- tetragonal iron(III) phosphate (space group I41/amd): r2SCAN+U incompressibility 180 GPa; vs experiment: FePO4 (P3121): bulk modulus = 24.2 GPa (high-pressure neutron powder diffraction)
- cubic Al7Cu25 (space group Fm-3m): r²SCAN incompressibility 153 GPa
- Zn2Ti3O8 (space group Cmce): r²SCAN incompressibility 138 GPa
- monoclinic RuMnCa2O6 (space group P21/c): r²SCAN incompressibility 173 GPa
- hexagonal Mn3CrTiZr (space group P63mc): r²SCAN incompressibility 62 GPa
- orthorhombic MnYC2 (space group Cmcm): r²SCAN incompressibility 173 GPa
- orthorhombic FeCsO2: r2SCAN+U incompressibility 60 GPa
- monoclinic Ni2Ba4O7 (space group C2/m): r²SCAN incompressibility 96 GPa
- monoclinic BeSiO3 (space group C2/m): r²SCAN incompressibility 230 GPa
- hexagonal Mn3VTiZr (space group P63mc): LDA incompressibility 220 GPa
- triclinic Mo3CoS4 (space group P-1): PBEsol incompressibility 124 GPa
- rock-salt tin(II) selenide (space group Fm-3m): r2SCAN+rVV10 incompressibility 56 GPa; vs experiment: SnSe (alpha-SnSe, GeS type, orthorhombic Pnma): bulk modulus = 31.1 GPa (synchrotron powder XRD in DAC)